DFT results

With PBEsol, we obtain for GaZnNi2Sc4 (R-3m) a density of states within about 0.4 eV of the Fermi level of 0.742 states/eV per atom.

Calculations on KBiTe2 (R-3m) with revTPSS yield a theoretical band gap of 1.20 eV.

Calculations on the (11-20) surface of Rh2Ru (P-3m1) (4.0 Å film) with BLYP yield a theoretical band gap of 0.00 eV.

With PET-MAD-S 1.6 (machine-learned potential), we obtain for In2YRbI6 (R3) a shear modulus (Hill average) of 1.89 GPa, a Young's modulus (Hill average) of 5.32 GPa, an elastic constant C11 of 12.93 GPa, an elastic constant C12 of 11.51 GPa, an elastic constant C13 of 7.49 GPa and an elastic constant C33 of 11.10 GPa.

Calculations on orthorhombic copper germanate with LDA+U (remark: not the ground state) yield a largest spin moment on one atom of 0.693 μB.

Calculations on Sb substituting for Te in Rb2NaLiTe2 (P-4m2) (1 in 8) with r2SCAN yield a lattice constant a of 5.093 Å, a lattice constant c of 8.212 Å, a mean distance from the doped site to its 4 nearest neighbours of 3.071 Å and a change in volume per atom of 0.740 %.

With r2SCAN, we obtain for the (110) surface of PbFrSb (C2/m) (8.6 Å film) a surface energy of 0.27 J/m².

Calculations on the neutral Cu_{Fe} defect in Al2CuPt2FeTi2 (P-4m2) (32-atom cell) with mBEEF yield a density of states within about 0.4 eV of the Fermi level of 0.449 states/eV per atom, a spin polarisation near the Fermi level of 16.32 %, a net spin moment of the cell of 4.293 μB and a largest spin moment on one atom of 1.881 μB.

With HSE06, we obtain for the (100) surface of VCs2F4 (I4/mmm) (6.3 Å film) (remark: not the ground state) a magnetic moment of 0.43 μB per atom.

Calculations on Ga substituting for Sn in SnTiO3 (P-1) (1 in 6) with HSE06 yield a theoretical widest gap near the Fermi level of 1.856 eV, a theoretical gap between filled and empty levels of 1.856 eV, a net spin moment of the cell of 1 μB and a largest spin moment on one atom of 0.161 μB. In the lab, undoped SnTiO3 (R-3) shows a band gap of 1.82 eV (powder, diffuse reflectance).

Calculations on PbGe2F6 (C2/m) with HISS+SOC yield a theoretical smallest direct gap of 4.712 eV and a hole mass (harmonic mean over directions) of 1.308 m_e.

Calculations on a neutral Co vacancy in Co4InSe8 (F-43m) (26-atom cell) with HSE06 yield a density of states within about 0.4 eV of the Fermi level of 0.376 states/eV per atom.

With r2SCAN, we obtain for the neutral V_{F} defect in Rb2TeO2F4 (I4/m) (36-atom cell, from the pure elements) a formation energy of 4.06 eV.

With r²SCAN+D3(BJ), we obtain for the Re_{Nb} defect in NbWS4 (P-6m2) (1 in 4) a substitution energy of 0.62 eV.

With PBEsol, we obtain for the neutral V_{S} defect (site 3 of 6) in YNaP2S6 (P-1) (40-atom cell, from the pure elements) a formation energy of 1.31 eV.

Calculations on B4As3P (P63mc) with MS1 yield a formation energy of -0.21 eV per atom.